r2SCAN predicts that OsAl (Pm-3m) has a B0 of 253 GPa.
r2SCAN predicts that hexagonal NbSi2 (P6222) has a B0 of 185 GPa. Measurements on NbSi2 (P6222) find a bulk modulus of 191.5 GPa (single crystal, resonant ultrasound spectroscopy).